At the GGA-PBEsol level, VAl4O7 (Cmcm) shows a maximum local spin moment of 2.275 Bohr magnetons.
At the GGA-PBEsol level, a (001) film of Mo (about 8 Å thick, with Fe for the outermost Mo) shows a maximum local spin moment of 2.357 Bohr magnetons.
At the r2SCAN+D3(BJ)-ATM level, V5O12 (P1) shows a maximum local spin moment of 0.626 Bohr magnetons.
At the GGA-PBEsol level, GdO2 (C2/m) shows a maximum local spin moment of 6.849 Bohr magnetons.
At the r²SCAN level, the (11-20) surface of ilmenite NiTiO3 (R-3) (5.0 Å film) (remark: not the ground state) shows a maximum local spin moment of 1.648 Bohr magnetons.
At the r²SCAN level, triclinic Ru2CaBaO8 (P-1) shows a maximum local spin moment of 0.920 Bohr magnetons.
At the HISS level, tetragonal UPS (P4/nmm) shows a maximum local spin moment of 1.848 Bohr magnetons. Experiment gives it an ordered moment of 1.6 μB (ZrSiS type, for U).
According to r2SCAN+rVV10, the (11-20) surface of rhombohedral CuNiF6 (R-3) (4.9 Å slab) has a maximum local spin moment of 2.033 Bohr magnetons.
According to GGA-PBEsol, the (100) surface of MnAuO3 (P21/m) (17.8 Å film) (remark: not the ground state) has a maximum local spin moment of 3.171 Bohr magnetons.
At the r²SCAN level, rhombohedral RhRaF6 (R-3m) shows a maximum local spin moment of 0.608 Bohr magnetons.
According to PBEsol+SOC, trigonal Fe2SrBa3O9 (P-3m1) (remark: not the ground state) has a maximum local spin moment of 2.254 Bohr magnetons and a max. abs. orbital moment on a single atom of 0.003 Bohr magnetons.
At the HSE level, the (11-20) surface of trigonal MnBaP2S8 (P-3) (8.7 Å slab) shows a maximum local spin moment of 4.083 Bohr magnetons.
According to HSE, a Zn_Co center (3-fold site) in cubic Co21Mn2B6 (Fm-3m) (sublattice concentration 1/21) has a maximum local spin moment of 4.016 Bohr magnetons.
According to GGA-PBEsol, the (11-20) surface of rhombohedral Cu5AgNi (R3m) (3.9 Å slab) has a maximum local spin moment of 0.632 Bohr magnetons.
At the r²SCAN level, weberite FeNiNa2F7 (remark: not the ground state) shows a maximum local spin moment of 4.173 Bohr magnetons. Measurements on it find an ordered moment of 4.93 μB (for Fe, 4.2 K, neutron powder diffraction).
At the r²SCAN level, tetragonal SnMnTl2Te4 (I-42m) (remark: not the ground state) shows a maximum local spin moment of 4.532 Bohr magnetons.